First-principles data

CrIr3 (Pm-3m) (+1.5% biaxial strain in the (110) plane) was studied in r²SCAN (remark: without LO-TO splitting), where its top zone-centre optical mode equals 203 cm⁻¹.
Al5As4Sb (R3m) was studied in r²SCAN (remark: without LO-TO splitting), where its top zone-centre optical mode equals 387 cm⁻¹.
Within r²SCAN, MoTi (Cmmm) (remark: without LO-TO splitting) is found to have a top zone-centre optical mode of 237 cm⁻¹.
Within PBEsol, MnInP (P4/nmm) (with the lattice vectors of MgMnP) (remark: without LO-TO splitting) is found to have a top zone-centre optical mode of 425 cm⁻¹.
Within PBEsol, HgAg2SiS2Se2 (Fmm2) (remark: without LO-TO splitting) is found to have a top zone-centre optical mode of 465 cm⁻¹.
FeB (Cmcm) was studied in HSE06 (remark: doubtful; without LO-TO splitting), where its top zone-centre optical mode equals 847 cm⁻¹.
Within rev-vdW-DF2, SnAu2BaTe4 (I222) (remark: without LO-TO splitting) is found to have a top zone-centre optical mode of 176 cm⁻¹.
Within PBEsol, Li2NaRbS2 (P4mm) (remark: without LO-TO splitting) is found to have a top zone-centre optical mode of 433 cm⁻¹.
ZnSn3Se4 (Amm2) (with the lattice vectors of Cd3ZnSe4) was studied in r²SCAN (remark: without LO-TO splitting), where its top zone-centre optical mode equals 221 cm⁻¹.
Within PBEsol, Na2SnTeO6 (R3) (+1% uniaxial strain along [0001]) (remark: without LO-TO splitting) is found to have a top zone-centre optical mode of 649 cm⁻¹.
Within r²SCAN, L12 Mn3Ge (Pm-3m) (+1.2% uniaxial strain along [001]) (remark: without LO-TO splitting) is found to have a top zone-centre optical mode of 263 cm⁻¹.
reidite (zirconium(IV) silicate) (I41/a) was studied in PBEsol (remark: without LO-TO splitting), where its top zone-centre optical mode equals 875 cm⁻¹. As measured, ZrSiO4 (I41/a) has a highest zone-centre phonon of 887 cm⁻¹ (298 K, Raman).
AlB4N5 (I-4m2) (-1.5% biaxial strain parallel to (001)) was studied in PBEsol (remark: without LO-TO splitting), where its top zone-centre optical mode equals 1215 cm⁻¹.
strontium aluminum niobate (Sr2AlNbO6) (I4/m) was studied in optPBE-vdW (remark: doubtful; without LO-TO splitting), where its top zone-centre optical mode equals 812 cm⁻¹.
Within PET-OMAD-S (machine-learned potential), BaPdZnIn (R3m) (on the lattice of BaAuZnIn) (remark: without LO-TO splitting) is found to have a top zone-centre optical mode of 167 cm⁻¹.
BiTlMgCl6 (P312) was studied in r²SCAN (remark: without LO-TO splitting), where its top zone-centre optical mode equals 269 cm⁻¹.
Cs2LiInCl6 (P-3m1) (-0.75% uniaxial strain along [1-100]) was studied in PBEsol (remark: without LO-TO splitting), where its top zone-centre optical mode equals 341 cm⁻¹. As measured, unstrained Cs2LiInCl6 (R-3m) has a highest zone-centre phonon of 321 cm⁻¹ (powder, Raman).
Within PBEsol, SnGe5S2Te4 (Cm) (uniaxial strain ∥ [100]: -2%) (remark: doubtful: the cells may differ in a second way, such as a distortion that only some of them made, so their differences needn't come from the stated change; without LO-TO splitting) is found to have a top zone-centre optical mode of 210 cm⁻¹.
WC-type ruthenium monoboride (+2% biaxial strain parallel to (10-10)) was studied in HSE06 (remark: without LO-TO splitting), where its top zone-centre optical mode equals 514 cm⁻¹.
Zr2Ti2PbSb (I4mm) was studied in PBEsol (remark: without LO-TO splitting), where its top zone-centre optical mode equals 293 cm⁻¹.
CrB-type vanadium monoboride (uniaxial strain ∥ [010]: -2.4%) was studied in PET-OMAD-S (machine-learned potential) (remark: without LO-TO splitting), where its top zone-centre optical mode equals 783 cm⁻¹.
Within HSE06, EuAg2GaGe (I4mm) (remark: without LO-TO splitting) is found to have a top zone-centre optical mode of 216 cm⁻¹.
Within HSE06, Bi2SbS (R-3m) (remark: without LO-TO splitting) is found to have a top zone-centre optical mode of 168 cm⁻¹.
Within r2SCAN+D3(BJ)-ATM, HfHgCl6 (R-3) (remark: without LO-TO splitting) is found to have a top zone-centre optical mode of 343 cm⁻¹.